Li3BS3 (Pnma): calculated and measured properties

Volume: measured: 18.05 Å³/atom (293 K, diffraction) | calculated: a learned potential, on a structure that the potential relaxed and DFT didn't, by a learned potential, on a structure that it relaxed and DFT didn't 17.69 Å³/atom